PBEsol predicts that AlFeCo2 (110) [P4/mmm, no. 123] (8.1 Å film) (remark: doubtful: it includes the strain energy of another functional's geometry) has a surface formation energy of 2.69 J/m². WC gives Ga2AlIn3P5As [P1, no. 1] (remark: doubtful: it includes the strain energy of another functional's geometry) a mixing energy relative to In3Ga3P5As and In3Al3P5As in the Cm structure of 0.740 meV/atom. PBEsol gives CoRuSi2 (110) [P4/mmm, no. 123] (4.1 Å film) a ⟨dNN⟩ of 2.364 angstrom, a slab thickness between the outermost nuclei of 2.021 angstrom and a shortest interatomic distance d_min of 2.329 angstrom. PBEsol gives a neutral vacant Bi site (VBi) in BiLa2O2 [I4/mmm, no. 139] (25-atom cell) a density of states within about 0.4 eV of the Fermi energy of 0.217 states/eV per atom. In experiments on KBiO3 (phase not stated), the band gap is 2.04 eV. HSE06@PBE predicts that KBiO3 [R-3c] has a calculated band gap Eg of 0.46 eV. vdW-DF-C09 predicts that Sc substituting for Sn in BaPbSn2O6 [I-42m] (1 in 6) (remark: doubtful) has a net magnetic moment of the simulation cell (spin only) of 0.021 Bohr magnetons and a largest atomic spin magnetic moment of 0.002 Bohr magnetons. PBEsol gives ordered AlAs0.5Sb0.5 [Cm, no. 8] a bulk elastic modulus of 73 GPa. HSE06@PBE gives Ca2SrF6 (100) [I4/mmm, no. 139] (7.8 Å film) a conduction band minimum below the vacuum level of 0.89 eV. PBEsol predicts that the (0001) surface of ilmenite NiTiO3 [R-3] (18.1 Å film) has a surface formation energy of 1.49 J/m². Experiment gives MoN (P63mc) a volume of 10.01 Å³/atom (diffraction). r2SCAN gives MoN [P63/mmc, no. 194] a mean atomic volume of 10.0 Å³ per atom. PBEsol predicts that the (0001) surface of SnO2 [P3221] (6.4 Å film) (remark: doubtful: it includes the strain energy of another functional's geometry) has a surface formation energy of 0.59 J/m². SevenNet-0 (machine-learned potential) gives Al3Zn [P63/mmc] a Voigt–Reuss–Hill shear modulus of 13.91 GPa, a polycrystalline Young's modulus (Hill) of 38.93 GPa, an elastic constant C11 of 94.88 GPa, an elastic constant C12 of 61.28 GPa, an elastic constant C13 of 52.80 GPa and an elastic constant C33 of 69.98 GPa. r2SCAN gives MoWGeSi3 (010) [Amm2, no. 38] (9.1 Å film) a ⟨dNN⟩ of 2.532 angstrom, a slab thickness between the outermost nuclei of 7.297 angstrom and a shortest interatomic distance d_min of 2.475 angstrom. CHGNet 0.3.0 (machine-learned potential) predicts that CeAsS (100) [P4/nmm, no. 129] (5.9 Å film) has a surface formation energy of 0.68 J/m². SCAN gives a La dopant on a Sr site (LaSr) in NbTiSr2O6 [I4/m, no. 87] (1 in 6) a density of states within about 0.4 eV of the Fermi energy of 0.252 states/eV per atom. HSE06 predicts that a neutral vacant C site (VC) (6-fold site) in rhombohedral Al4C3 [R-3m, no. 166] (under -1.5% of biaxial strain in the (0001) plane, 28-atom cell) has a calculated energy gap between occupied and unoccupied states of 0.000 eV. BLYP predicts that InScYN3 (11-20) [P3m1, no. 156] (10.1 Å film) has an ionization energy of 3.21 eV. HSEsol predicts that Au2Rb2IBr5 [P1, no. 1] (remark: doubtful: it includes the strain energy of another functional's geometry) has a mixing energy relative to RbAuI3 and RbAuBr3 in the C2/m structure of -0.597 meV/atom. PBEsol gives SnPbZrTiO6 [Imm2] a direction-averaged hole mass mh (harmonic mean) of 0.547 m₀ and a Γ-point frequency of the computational cell's topmost phonon branch of 802.5 1/cm. PBEsol gives the (001) surface of Ag2Ni3Sn2 [C2/m] (14.9 Å film) a calculated band gap Eg of 0.00 eV. r2SCAN gives YSc3Pt4Bi4 [P-43m] a mean atomic volume of 23.4 Å³ per atom. PBEsol gives an isolated sheet of ZrAsBr [P3m1, no. 156] (1 layer) (remark: doubtful) a conduction band minimum below the vacuum level of 4.46 eV. Measurements on the (0001) surface of Ti (P63/mmc) find a work function of 4.45 eV (hcp, (0001) face). r2SCAN gives hexagonal close-packed Ti (0001) (9.3 Å film) a workfunction of 4.58 eV. HSE06@PBE predicts that CdMgS2O8 [Amm2, no. 38] has a calculated maximum gap around the Fermi energy of 5.783 eV and a calculated energy gap between occupied and unoccupied states of 5.783 eV.